Formula, Space group, Case, experiment, Theory, Result
gallium orthovanadate, P3121, -, -, r²SCAN, high-frequency relative permittivity 3.26; wavenumber of the lowest optical phonon at the Γ point 31 1/cm; maximum phonon frequency ω_max at Γ (with NAC) 1001 1/cm
Zn2Zr2B2TeO12, C2, temperature: 300, -, "Boltzmann equation in PET-MAD, on a structure that the potential relaxed and DFT didn't", "average phonon thermal conductivity at room temperature from Boltzmann transport with an ML potential 4.16 W m-1 K-1; lattice contribution to the thermal conductivity at room temperature, maximum over all directions (Boltzmann transport, machine-learnt potential) 4.34 W m-1 K-1; Boltzmann-transport lattice thermal conductivity κ_l along the poorest-conducting direction at room temperature from a machine-learned force field 3.97 W m-1 K-1; κ_L,max/κ_L,min at room temperature (MLIP, BTE) 1.09; MLIP-BTE average κ_lat at room temperature with no isotope scattering 4.20 W m-1 K-1; average phonon broadening relative to mode frequency at room temperature from the BTE with a machine-learning force field 2.11 %"
Cd2SbAs, Pca21, temperature: 300, -, r²SCAN+rVV10, c-axis lattice thermal conductivity at room temperature from the Boltzmann transport equation with r2SCAN 1.02 W m-1 K-1
Co3Ge2As, P-62m, -, -, r²SCAN, ΔE_f -0.05 eV/atom
RbKPt, Pnma, (102) surface, -, r²SCAN+rVV10, γ_surf 0.39 J m⁻²
Ga3SiO6, R-3, -, -, r²SCAN, width of the energy window where the principal components of Re ε differ in sign 0.41 eV; chroma C* 58; L* 48; a* value 37; b* component in CIE L*a*b* color space 44; flat-surface solar absorptance 60 %
BeCP2, I-42d, temperature: 300, -, HSE06, c-axis lattice thermal conductivity at room temperature from the Boltzmann transport equation with HSE06 187.09 W m-1 K-1
LaAg2GaS4, I-42m, -, -, HSE06+D3, net magnetic moment μ 0.00 μ_B/atom
Mg6PdO8, Fm-3m, -, -, HSE06, "theoretical smallest direct band-gap energy E_g,dir 4.13 eV; theoretical density 4.23 g/cm3; decomposition energy (negative if stable) -15 meV atom⁻¹"
B2P2H10, P1, -, -, r²SCAN+rVV10, net magnetic moment μ 0.00 μ_B/atom
dipalladium silicide, I4/mmm, -, Pd2Si (P-62m): plasma energy = 2.8 eV (Drude fit to optical constants), "r²SCAN, from the Fermi surface", mean plasma frequency 7.10 eV
Sc3Si5, P-62m, -, -, r²SCAN, "Allen-Dynes logarithmic average frequency ω_ln calculated with the r2SCAN functional 23.9 meV; λ_L (clean limit, r2SCAN) 70 nm; clean-limit coherence length (r2SCAN) 189 nm; spread of SC gap Δ(k) over the FS, r2SCAN 55 %; electron–phonon coupling constant times mean square phonon energy in r2SCAN 398 meV²"